First-principles data

NiTeO4 [P-1], neutral Te-on-Ni antisite, 36-atom cell by hybrid DFT (HSE06) (remark: doubtful: the cell's symmetry or starting geometry may have kept it from a lower structure) → computed widest gap in the density of states around EF 1.312 eV, computed electronic gap between occupied and empty levels 0.140 eV
β-MgMoO₄ [C2/m], Sn-on-Mg substitution (site 2 of 2), 1 in 8 by hybrid DFT (HSE06) → computed widest gap in the density of states around EF 3.459 eV, computed electronic gap between occupied and empty levels 3.459 eV; vs expt.: undoped MgMoO4 (C2/m): band gap = 4.97 eV (single crystal, optical absorption edge)
Cs₂MgCdP₂ [P4̄m2] by DFT (r2SCAN) → computed widest gap in the density of states around EF 1.213 eV, computed electronic gap between occupied and empty levels 1.213 eV
TiSi₄C₅ [I4̄] by hybrid DFT (HSE06) → computed widest gap in the density of states around EF 2.707 eV, computed electronic gap between occupied and empty levels 2.707 eV
BiGaO₃ [R3̄] by r2SCAN+D4 → computed widest gap in the density of states around EF 3.457 eV, computed electronic gap between occupied and empty levels 3.457 eV
MgCdHg₆S₈ [P4̄2m], Te-on-S substitution (next to 1 Cd and 3 Hg), 1 in 16 by DD-RSH-CAM → computed widest gap in the density of states around EF 1.050 eV, computed electronic gap between occupied and empty levels 1.050 eV
LiF [I4/mmm], under -1.6% of biaxial strain in the (001) plane by PBEsol+D3(BJ) → computed widest gap in the density of states around EF 9.208 eV, computed electronic gap between occupied and empty levels 9.208 eV; vs expt.: unstrained LiF (Fm-3m): band gap = 13.7 eV (single crystal, direct)
AgNi₂GaF₈ [Cmmm] by DFT (PBEsol) → computed widest gap in the density of states around EF 0.231 eV, computed electronic gap between occupied and empty levels 0.231 eV
Al₆N₅P [P31m], neutral N on the Al site (site 2 of 3), 36-atom cell by PBE0 → computed widest gap in the density of states around EF 2.696 eV, computed electronic gap between occupied and empty levels 2.696 eV
Ba₃W₂O₉ [R3̄c], Re-on-W substitution, 1 in 4 by AK13 → computed widest gap in the density of states around EF 2.489 eV, computed electronic gap between occupied and empty levels 0.423 eV
Ti₂Sn₃S₁₀ [P3̄m1], neutral S on the Sn site (site 2 of 2), 45-atom cell by HSE06+D3(BJ) → computed widest gap in the density of states around EF 1.144 eV, computed electronic gap between occupied and empty levels 1.144 eV
GaAl₄As₂Sb₃ [I4̄m2], Cd-on-Ga substitution, 1 in 5 by DFT (PBEsol) → computed widest gap in the density of states around EF 1.058 eV, computed electronic gap between occupied and empty levels 0.000 eV